Simulation summary

Task: estimate the PBEsol+U result for EuC2 [I4/mmm] (remark: doubtful: the result may owe much to the strain of another method's geometry).
Answer: net magnetization 2.27 μB per atom
When EuC2 (C2/c) is measured, the saturation moment per atom is 2.233 μB (ceramic, 2.5 K, vibrating sample magnetometry up to 14 T).

Task: estimate the PBEsol result for ThSi2-type yttrium disilicide [I41/amd] (ε_biax = -1.5% in the (110) plane).
Answer: mean atomic volume 18.3 Å³ per atom
As measured, unstrained YSi2 (P6/mmm) has a volume of 17.53 Å³/atom (diffraction).

Task: estimate the PBEsol result for PtFrClF5 [Cm] (remark: doubtful).
Answer: mean atomic volume 21.1 Å³ per atom

Task: estimate the PET-OMAD-S (machine-learned potential) result for Al2CuIr [Cmme].
Answer: mean atomic volume 13.2 Å³ per atom

Q: What does SevenNet-0 (machine-learned potential) give for LuRb3Br6 [R-3]?
A: The second-order elastic constant C44 is 2.82 GPa, the Hill-averaged Poisson ratio is 0.381, the polycrystalline longitudinal sound velocity is 2.135 km s⁻¹, the transverse sound velocity v_t of the polycrystalline aggregate is 0.936 km s⁻¹ and the elastic-constant Debye temperature T_D is 91.17 K.

Task: estimate the LDA result for VMg5O6 [C2/m].
Answer: net magnetization 0.25 μB per atom

Task: estimate the PET-OMAD-S+D3(BJ) (machine-learned potential) result for Cd2Cu2Ba2S5 [C2/m] (remark: without LO-TO splitting).
Answer: top zone-centre optical mode 312 cm-1

Q: What does r²SCAN+D3(BJ)-ATM+SOC give for RhAcH6 [R-3m] (ε_biax = -2% in the (0001) plane)?
A: The mean atomic volume is 9.7 Å³ per atom.